First-principles data

Ge2SiC (space group Cm) by DFT (PBEsol) -> volume 16.1 Å³/atom
AlSc6YN8 (space group C2/m, no. 12), -0.8% uniaxial strain along [001] by PET-OMAD-S (machine-learned potential) -> volume 11.2 Å³/atom
In2MnSnTe4 (space group I-42m) by DFT (PBEsol) -> largest spin moment on one atom 4.033 μB
Sb3InS3Se3 (space group R3m) by PBE+D3(BJ) -> density 5.495 g/cm³, mean distance to the nearest neighbour 2.736 Å, lattice constant a 3.943 Å, lattice constant c 54.74 Å, mean distance from the Sb site to its 6 nearest neighbours 2.824 Å
Sn2Zn3Pt3 (space group P-6m2, no. 187) by DFT (PBEsol) -> lattice constant a 6.059 Å, lattice constant c 4.157 Å, density 12.80 g/cm³, mean distance to the nearest neighbour 2.684 Å, shortest distance from Sn to its first shell of neighbours 2.749 Å, longest distance from Sn to its first shell of neighbours 3.034 Å
orthorhombic tridymite (silica) (space group C2221, no. 20), +1.5% uniaxial strain along [100], other dimensions held by PET-MAD-S 1.6 (machine-learned potential) -> energy relative to the unstrained cell 0.565 meV/atom, uniaxial stress, positive in tension 0.840 GPa
Ni2CoMn3P3 (space group Amm2, no. 38) by PET-OMat-S (machine-learned potential) -> bulk modulus 161 GPa
Ge2Al2Te5 (space group P-3m1, no. 164), +1.2% biaxial strain in the (0001) plane by rev-vdW-DF2 -> strain normal to the (0001) plane -1.008 %
alpha-cadmium sulfate (space group Pmn21, no. 31), +1.5% biaxial strain in the (001) plane by DFT (PBE) -> lattice constant a 6.669 Å, lattice constant b 4.944 Å, lattice constant c 4.831 Å, density 4.346 g/cm³, mean distance to the nearest neighbour 1.629 Å, shortest distance from O to its first shell of neighbours 1.485 Å; vs expt.: CdSO4 (Pmn21): a = 6.558, b = 4.698, c = 4.719 Å (diffraction, on the paper's own axes); unstrained CdSO4 (Pmn21): density 4.691 g/cm³ (293 K)
Ba6GeN2Te (space group P-6m2, no. 187), -1% biaxial strain in the (0001) plane by HSE06@PBE (remark: doubtful: the step to a band edge, which was taken from another method's bands, may not hold here) -> computed band gap 0.61 eV
ordered Cd0.75Zn0.25Te (space group P-43m, no. 215) by DFT (PBE) (remark: doubtful) -> mean electronic relative permittivity 9.793, long-wavelength refractive index (mean over directions) 3.129
ordered GeS0.5Se0.5, ultrathin sheet, +0.5% biaxial strain in its plane by DFT (PBEsol) -> computed smallest direct gap 1.082 eV
Ga2InN3 (space group P3m1, no. 156) by DFT (PBE) (remark: doubtful: it includes the strain energy of another functional's geometry) -> energy of formation -0.16 eV/atom
SnTiCd2O6 (space group R3, no. 146), +2% biaxial strain in the (0001) plane by LAK -> computed band gap 2.81 eV
ordered ZnSn0.25Ge0.25Si0.5N2 (space group P1, no. 1) by vdW-DF-cx -> hole mass (harmonic mean over directions) 0.628 m_e
ordered Si0.5Ge0.5 (space group P3m1, no. 156) by PET-MAD-S 1.6 (machine-learned potential) -> shear modulus (Hill average) 47.70 GPa, Young's modulus (Hill average) 118.8 GPa, elastic constant C11 146.4 GPa, elastic constant C12 50.26 GPa, elastic constant C13 35.14 GPa, elastic constant C33 164.2 GPa
ordered PtGe0.5Si0.5 (space group Pmn21, no. 31) by DFT (PBEsol) -> volume 15.6 Å³/atom
Zr2ThO6 (space group P-31m, no. 162) by DFT (r2SCAN) -> mean electronic relative permittivity 4.338, long-wavelength refractive index (mean over directions) 2.083, birefringence (extraordinary less ordinary index) -0.130
PdIrSi2 (space group Pmn21, no. 31) by SevenNet-0 (machine-learned potential) (remark: doubtful: it relaxed to a cell whose proportions differ from the given one's by over 8%; without LO-TO splitting) -> top optical phonon 327 cm-1
ReMoS4, ultrathin sheet by DFT (r2SCAN) -> density of states within about 0.2 eV of the Fermi level 0.517 states/eV per atom
Al2Ga3N2Sb3 (space group Imm2, no. 44) by PBE+D3 -> lowest optical phonon at the zone centre (negative if imaginary) 34.39 cm⁻¹
CoMnSc12Te4 (space group P-62m, no. 189), at 6 GPa by AM05 -> density of states within about 0.4 eV of the Fermi level 0.960 states/eV per atom
NbSi (space group Cmmm, no. 65) by MACE-MPA-0 (machine-learned potential) -> volume 15.8 Å³/atom
AlB7As8 (space group Imm2, no. 44) by r²SCAN+rVV10 -> hole mass (harmonic mean over directions) 0.673 m_e
WMoN2 (space group P-3m1), +1% biaxial strain in the (0001) plane by DFT-LDA -> density of states within about 0.2 eV of the Fermi level 0.417 states/eV per atom, mean Fermi velocity 7.571 10⁵ m/s
Ge5C3 (space group Amm2, no. 38) by GFN1-xTB (tight binding) -> volume 15.7 Å³/atom
InGaAl4N6 (space group P3m1), +0.8% biaxial strain in the (11-20) plane by DFT (PBEsol) -> strain normal to the (11-20) plane -0.521 %
PtMo2NbS8 (space group P-6m2, no. 187) by DFT-LDA -> density of states within about 0.4 eV of the Fermi level 0.418 states/eV per atom
Sr4Bi2O (space group I4/mmm) by DFT-LDA (remark: without LO-TO splitting) -> top optical phonon 309 cm-1
Ta2NbCN2 (space group Pm), +3% biaxial strain in the (100) plane by DFT (PBE) -> lattice constant a 5.180 Å, lattice constant b 3.023 Å, lattice constant c 5.459 Å, density 11.18 g/cm³, mean distance to the nearest neighbour 2.110 Å, shortest distance from N to its first shell of neighbours 2.039 Å
lithium hydrosulfide (space group Pmc21, no. 26) by AM05 -> volume 16.1 Å³/atom; vs expt.: volume 15.81 Å³/atom (diffraction)
FeB-type titanium monosilicide (space group Pnma, no. 62), -1% uniaxial strain along [100] by DFT-LDA -> volume 14.1 Å³/atom